DFT results

r²SCAN gives titanium telluride (Ti₂Te) (#194) a lattice parameter along the a axis of 3.419 angstrom, a cell parameter along the c axis of 11.96 angstrom, a volumetric mass density of 6.127 g/cm3 and a ⟨dNN⟩ of 2.783 angstrom.

r²SCAN gives Sr2RhZn (R3m) a phonon-limited in-plane resistivity ρab at 300 K of 14.85 micro-ohm cm, a c-axis ρe-ph at 300 K of 21.62 micro-ohm cm, a total EPC strength λ of 0.241 and an electron mean free path λ (300 K) of 11.05 nm.

r²SCAN predicts that K₂Li₂TeSe (#26) has a volume of 26.6 A^3/atom.

GGA-PBEsol predicts that nickel silver nitride (Ni₃AgN) (#221) has a total magnetic moment per atom of 0.00 μ_B/atom.

r²SCAN gives magnesium zinc nitride (Mg₂ZnN₂) (#139) (+2% axial strain along [100] at fixed cross-section) an energy difference ΔE with respect to the unstrained lattice of 3.588 meV/atom and a uniaxial stress (+ tensile, − compressive) of 4.947 GPa.

HSE06+BSE predicts that KF (Fm-3m) has an EB of the lowest-lying direct exciton of 1.686 eV, a lowest bright exciton energy of 6.397 eV and a n(589 nm) with excitonic effects of 1.480. When KF (Fm-3m) is measured, the exciton binding energy is 0.9 eV (tightly bound (Frenkel) exciton) and the refractive index is 1.352 (single crystal, at 589 nm, 298 K).

GGA-PBEsol gives CsBr (R3m) (remark: without LO-TO splitting) an ω_max(Γ) of 89 cm⁻¹. In experiments on CsBr (Pm-3m), the highest zone-centre phonon is 76.39 cm⁻¹ (measured phonon dispersion).

SevenNet-l3i5 (machine-learned potential) gives yttrium indium aluminum nitride (YIn₂AlN₄) (#6) a heat of formation of -0.64 eV atom⁻¹.

MS2 gives SrMgO2 (P4/nmm) (remark: doubtful) a harmonic mean of the directional hole effective masses of 1.456 m_e.

vdW-DF3-opt1 predicts that mercury molybdenum oxide (HgMoO₄) (#15) (+1.2% (100) biaxial strain) has a volume of 13.8 A^3/atom. Experiment gives unstrained HgMoO4 (C2/c) a volume of 13.58 Å³/atom (diffraction).

HSE predicts that scandium aluminum nitride (Sc₃Al₂N₅) (#166) (remark: without LO-TO splitting) has an ω_max(Γ) of 776 cm⁻¹.

r²SCAN predicts that magnesium zinc mercury telluride (MgZn₂HgTe₄) (#6) has a harmonic mean of the directional hole effective masses of 0.217 m_e.

GGA-PBEsol gives Cd5SeTe4 (R3m) (on the lattice of Hg5SeTe4) (remark: without LO-TO splitting) an ω_max(Γ) of 179 cm⁻¹.

MS2 gives FeIr2Mg3 (P4/mmm) (remark: not the ground state) a calculated Eg of 0.00 eV.

r²SCAN gives silver manganese zirconium selenide (Ag₂MnZrSe₄) (#42) a total magnetic moment per atom of 0.00 μ_B/atom.

PET-MAD-S 1.6 (machine-learned potential) gives cesium thallium titanium fluoride (CsTlTiF₆) (#149) a heat of formation of -3.25 eV atom⁻¹.

WC predicts that potassium sodium silver oxide (K₂NaAgO₂) (#115) has a formation energy referenced to the P4/nmm phases of KNaO and KAgO of 3.262 meV/atom.

r²SCAN gives zirconium carbide (Zr₃C₂) (#160) a density of states within about 0.2 eV of the Fermi energy of 0.599 states/eV per atom, a free-carrier plasma energy averaged over all directions of 2.660 eV, a Drude ħω_p (ab-plane component) of 2.962 eV, a c-axis Drude plasma frequency of 1.918 eV, a product of resistivity and electron mean free path, averaged over directions of 26.26 10⁻¹⁶ Ω m² and an in-plane ρ0 × λ (⊥ c) of 22.14 10⁻¹⁶ Ω m².

GGA-PBEsol gives Cd₃HgS₂Te₂ (#156) (under uniaxial strain of -1% in the [0001] direction) a volume of 29.2 A^3/atom.

optB88-vdW predicts that LuGeTe (#129) has a density of states within about 0.2 eV of the Fermi energy of 0.502 states/eV per atom.

PET-OMat-S (machine-learned potential) gives lithium thallium gallium telluride (Li₂TlGaTe₄) (#82) a volume of 33.1 A^3/atom.

r²SCAN gives CaHfGeO5 (C2/c) (+1% biaxial strain in the (001) plane) a static k value of 19.0.

DFT-LDA gives intermetallic LaCuIn₃ (#107) a density of states within about 0.2 eV of the Fermi energy of 0.322 states/eV per atom.

GGA-PBEsol gives MgAg2SnS4 (P-42m) (-3% biaxial strain in the (001) plane, other dimensions held) an energy difference ΔE with respect to the unstrained lattice of 18.26 meV/atom and a mean biaxial stress (tension positive) of -4.413 GPa.

MS-PBEl predicts that intermetallic NbVAl (#74) (remark: doubtful: it includes the strain energy of another functional's geometry) has a heat of formation of -0.21 eV atom⁻¹.

PET-OMat-S (machine-learned potential) gives In₂AlP₂As (#8) a volume of 25.3 A^3/atom.

GGA-PBEsol gives CsMgAgS2 (Cmme) (-1.5% biaxial strain in the (010) plane) (remark: without LO-TO splitting) an ω_max(Γ) of 390 cm⁻¹.

DD-PBE0 gives AsSeCl (#12) (at 2 GPa) a calculated direct band gap of 1.849 eV.

HSE06+D3(BJ) gives HfGe₃S₂Se₆ (#6) a density of states within about 0.4 eV of the Fermi energy of 0.116 states/eV per atom.

r²SCAN gives strontium aluminum tantalum oxide (Sr₂AlTaO₆) (#225) (lattice fixed to that of Ba₂AlTaO₆) (remark: without LO-TO splitting) an ω_max(Γ) of 789 cm⁻¹.

rSCAN predicts that intermetallic W₂Co₃Al (#65) has a calculated Eg of 0.00 eV.

GGA-PBEsol predicts that Hg2Mg3S2Te3 (Imm2) has an incompressibility of 44 GPa.